- RbAg2I3 (Cmcm): r2SCAN+rVV10 mass density 5.00 g cm⁻³, energy above the convex hull of competing phases 12 meV atom⁻¹, atomization energy per atom 2.67 eV/atom
- Cl4 Cs6 O1 (R-3c): HSE enthalpy of formation -1.78 eV/atom
- tetradymite-type Sb2Te2Se (R-3m): HSE theoretical smallest valence-to-conduction band separation at the same k-point 0.35 eV; vs experiment: band gap 0.34 eV (296 K, optical transmission)
- LiAl2Te3I (Cm): DD-r2SCANH with spin-orbit coupling theoretical Eg 3.10 eV
- pyrochlore Gd2Ru2O7: PBEsol+DMFT at 600 K, paramagnetic largest instantaneous local magnetic moment along one axis from DMFT 2.06 μ_B, DMFT long-time local moment along one axis in the paramagnetic state, maximum over sites 1.64 μ_B, PM-state E_gap (DMFT) 0.0 eV
- Ba3P14 (P21/c): r²SCAN mean atomic volume 25.9 Å³ per atom; vs experiment: volume 24.94 Å³/atom (diffraction)
- Ir1 Si1 Zr1 (Pnma), (112)-oriented surface: r²SCAN surface energy per unit area 2.15 J/m^2
- hexagonal beta-CuSCN: r²SCAN mean atomic volume 17.0 Å³ per atom; vs experiment: CuSCN (Pbca): volume 16.53 Å³/atom (diffraction)